Benchmark for Sr2Al(CO3)F5 (P21/c)

### Volume
| source | value | notes |
|---|---|---|
| lab | 12.85 Å³/atom | diffraction |
| r2SCAN meta-GGA | 12.82 Å³/atom | calculated |
| HSE06 hybrid DFT | 13.05 Å³/atom | calculated |

### Density
| source | value | notes |
|---|---|---|
| lab | 3.86 g/cm³ | stenonite, monoclinic |
| HSE06 hybrid DFT | 3.79 g/cm³ | calculated |
| r2SCAN meta-GGA | 3.85 g/cm³ | calculated |